Simulation summary

hematite (ferric oxide) | r2SCANh | unit cell dimension a: 5.014 Å | lattice constant c: 13.732 Å [experiment: a = 5.035 Å (hematite, powder, natural sample, XRD Rietveld refinement)]
Re2P [Pnma, no. 62] | PBE+D3 | unit cell dimension a: 5.534 Å | lattice parameter b: 2.926 Å | lattice constant c: 10.010 Å [experiment: a = 5.54, b = 2.939, c = 10.04 Å (diffraction, on the paper's own axes)]
orthorhombic I [Cmce] | r2SCAN-L | unit cell dimension a: 7.687 Å | lattice parameter b: 4.658 Å | lattice constant c: 9.871 Å [experiment: a = 7.27, b = 4.79, c = 9.793 Å (diffraction, on the paper's own axes)]
Ba9SrTi10O30 [P4, no. 75] | BLYP (remark: it relaxed far from the starting structure) | unit cell dimension a: 8.827 Å | lattice constant c: 9.256 Å
cubic barium zirconate [Pm-3m, no. 221] | vdW-DF-cx | unit cell dimension a: 4.189 Å [experiment: a = 4.193 Å (cubic perovskite)]
vacancy-ordered double perovskite cesium tellurium iodide | revPBE+D3 | unit cell dimension a: 11.746 Å [experiment: a = 11.7 Å (K2PtCl6 type, X-ray powder diffraction)]
calcite-type gallium borate | DFT-LDA | unit cell dimension a: 4.545 Å | lattice constant c: 13.973 Å [experiment: a = 4.566, c = 14.176 Å (100 K, diffraction)]
calcite calcium carbonate [R-3c, no. 167] | r2SCAN+D4 | unit cell dimension a: 4.994 Å | lattice constant c: 16.882 Å [experiment: a = 4.99, c = 17.064 Å (calcite I, 300 K, hexagonal setting, energy-dispersive powder XRD)]
LiSrAl3N4 (strontium lithium nitridoaluminate) [P-1, no. 2] | r2SCAN meta-GGA | unit cell dimension a: 5.835 Å | lattice parameter b: 7.471 Å | lattice constant c: 9.914 Å | unit cell angle ∠(b, c): 83.62 degrees | β: 76.82 degrees
skutterudite cobalt triphosphide | optB86b-vdW | unit cell dimension a: 7.705 Å [experiment: a = 7.707 Å]
NiPS3 (nickel phosphorus trisulfide) [C2/m, no. 12] | r2SCAN+D4 | unit cell dimension a: 5.806 Å | lattice parameter b: 10.052 Å | lattice constant c: 6.649 Å | β: 106.85 degrees [experiment: a = 5.812 Å (on the paper's own axes)]
tetragonal thallium monoselenide | RPBE | unit cell dimension a: 8.553 Å | lattice constant c: 7.304 Å [experiment: a = 8.04, c = 7.01 Å (TlSe type)]